Compound & Symmetry & Case & Functional & Remark & Calculated min. direct gap [eV] & experiment \\
\hline
Rb4LiI5 & Immm & - & hybrid DFT (HSE06) & - & 4.645 & - \\
InAlS2Se & Cmc21 & +3% biaxial strain in the (010) plane, other dimensions held & DFT (r2SCAN) & - & 2.026 & - \\
PbSn$_{2}$S$_{3}$ & P$\bar{3}$m1 & - & mBEEF & doubtful: the gap is so narrow that the bands may be crossed or inverted & 0.096 & - \\
InGa$_{5}$AsSb$_{5}$ & P3m1 & - & r2SCAN0 & - & 1.359 & - \\
Ge$_{3}$SeTe$_{2}$ & Immm & - & TASK & doubtful: the gap is so narrow that the bands may be crossed or inverted & 0.126 & - \\
Zn$_{2}$SSe & R3m & - & PBE0@PBE & - & 3.314 & - \\
RbKSrCr2O8 & R3m & +3% biaxial strain in the (0001) plane & DD-PBE0 & - & 6.311 & - \\
Sc4Li4Te7Se & R3m & - & GW (G0W0 from r2SCAN) & - & 1.736 & - \\
rorisite (CaFCl) & - & biaxially strained by -2.4% in the (001) plane & evGW@r2SCAN & - & 10.14 & - \\
LaSn$_{2}$BiO$_{6}$ & R$\bar{3}$ & uniaxially strained by +0.5% along [11$\bar{2}$0] & DFT (PBEsol) & - & 1.299 & - \\
alpha-PbO & - & uniaxially strained by -2% along [100] & vdW-DF3-opt2 & - & 2.253 & unstrained PbO (P4/nmm): smallest direct gap = 2.84 eV (300 K, optical absorption) \\
C$_{6}$ClI$_{2}$N$_{3}$O$_{6}$ & C2 & - & HISS+SOC & - & 3.416 & - \\